Calculated properties

## Ge3As4 in I-43d, +1.6% (001) biaxial strain
DFT (PBEsol) results
remark: without LO-TO splitting
ω_max(Γ): 263 cm-1

## AuCoAs in P-62m
DFT (PBE) results
magnetic moment per atom: 0.33 μB/atom

## Bi2TiAlO6 in R3
PET-OMat-S (machine-learned potential) results
lowest zone-center optical phonon frequency (negative if imaginary): 66.40 cm-1

## ordered Hf0.75Zr0.25O2 in P-4m2, -2% (100) biaxial strain
PET-MAD-S 1.6 (machine-learned potential) results
mean atomic volume: 10.9 Å³ per atom

## BaSnZr2O6 in P4/mmm
SevenNet-0 (machine-learned potential) results
mean atomic volume: 15.1 Å³ per atom

## Hg3PO4Br in P213
SevenNet-0+D3(BJ) (machine-learned potential) results
remark: without LO-TO splitting
ω_max(Γ): 919 cm-1

## L21 YCu2In
DFT (r2SCAN) results
mean atomic volume: 17.9 Å³ per atom
measured: volume = 17.98 Å³/atom (diffraction)

## ordered Mo0.75W0.25Te2 in Imm2, +1% (010) biaxial strain
r²SCAN+rVV10 results
unit-cell parameter a: 3.582 Å
b lattice parameter: 28.27 Å
c-axis length: 6.205 Å
calculated density: 7.888 g/cm3
avg. NN distance r_NN: 2.731 Å
shortest Te–neighbor distance in the first coordination shell: 2.729 Å

## Re3B in Cmcm, uniaxially strained by -1.6% along [100]
DFT (PBE) results
mean atomic volume: 12.5 Å³ per atom
measured: unstrained Re3B (Cmcm): volume = 12.21 Å³/atom (diffraction)

## ordered InP0.5As0.5 in P-4m2, +0.5% (001) biaxial strain
GW (G₀W₀@PBE) results
calculated minimum vertical band gap: 0.561 eV

## Ni3TeO6 in R3
DFT (PBE) results
remark: not the ground state
magnetic moment per atom: 0.60 μB/atom

## ordered Sn0.125Si0.875 in Pm
DFT (r2SCAN) results
lowest zone-center optical phonon frequency (negative if imaginary): 57.92 cm-1